DFT results

compound & space group & case & theory & remark & result & expt. \\
\hline
Ba3NiRu2Ir3As6 & F222 & - & GGA-PBEsol & - & average DOS within approximately ±0.4 eV of the Fermi level 0.579 states/eV per atom & - \\
HfZr7C4O & R3m & - & LAK & - & average DOS within approximately ±0.4 eV of the Fermi level 0.398 states/eV per atom & - \\
NbMoSeTe3 & P-6m2 & - & DFT-LDA & - & average DOS within approximately ±0.4 eV of the Fermi level 0.540 states/eV per atom & - \\
C14H12N2Te4 & P-1 & at 2 GPa & r²SCAN+D3(BJ) & - & average DOS within approximately ±0.4 eV of the Fermi level 0.086 states/eV per atom & - \\
Ni2GeS4 & Fd-3m & (001) in-plane biaxial strain of +1.5% & r2SCAN meta-GGA & - & average DOS within approximately ±0.4 eV of the Fermi level 0.699 states/eV per atom; elastic strain energy 1.467 meV per atom; ⟨σ∥⟩ (tension positive) 0.895 GPa & - \\
Hf6Zn7 & R-3m & - & DFT-LDA & - & average DOS within approximately ±0.4 eV of the Fermi level 0.856 states/eV per atom & - \\
Sc4PSeS2 & P2/m & - & r2SCAN meta-GGA & - & average DOS within approximately ±0.4 eV of the Fermi level 0.447 states/eV per atom & - \\
NbW2Al & I41/amd & - & r2SCAN meta-GGA & - & average DOS within approximately ±0.4 eV of the Fermi level 0.775 states/eV per atom; total-energy difference E − E(ordered I4/mmm) -9.409 meV per atom & - \\
Cu3IrCd8 & Pm-3m & - & r2SCAN meta-GGA & - & average DOS within approximately ±0.4 eV of the Fermi level 0.386 states/eV per atom & - \\
Nb2MoO6 & P-31m & P-31m atomic arrangement with 33% mixed pairs & GGA-PBEsol & - & average DOS within approximately ±0.4 eV of the Fermi level 0.409 states/eV per atom; configurational energy relative to the ordered P-31m structure containing 67% unlike pairs -89.67 meV per atom & - \\
Cu2PtNiAl4 & Fmm2 & - & optPBE-vdW & - & average DOS within approximately ±0.4 eV of the Fermi level 0.241 states/eV per atom & - \\
CrRh2S4 & Fd-3m & - & AM05 & - & average DOS within approximately ±0.4 eV of the Fermi level 0.642 states/eV per atom; largest local magnetic moment (spin contribution) 2.848 Bohr magnetons & - \\
KAuBa2Sb2 & P-6m2 & - & GGA-PBEsol & - & average DOS within approximately ±0.4 eV of the Fermi level 0.499 states/eV per atom & - \\
CrBiO3 & Pm-3m & - & DFT-LDA & - & average DOS within approximately ±0.4 eV of the Fermi level 0.350 states/eV per atom; largest local magnetic moment (spin contribution) 2.436 Bohr magnetons & CrBiO3 (monoclinic distorted perovskite, C2/c): ordered moment 2.55 μB (powder, for Cr, neutron diffraction) \\
BeAu2GeSe4 & Ama2 & - & GGA-PBEsol & - & average DOS within approximately ±0.4 eV of the Fermi level 0.395 states/eV per atom & - \\
R-phase NiTi & P-3 & -0.5% uniaxial strain parallel to [0001] & HSE06 hybrid DFT & doubtful: the cell may not be fully relaxed & average DOS within approximately ±0.4 eV of the Fermi level 0.693 states/eV per atom; elastic strain energy 0.155 meV per atom; σ_uniaxial (tensile > 0) -0.492 GPa & - \\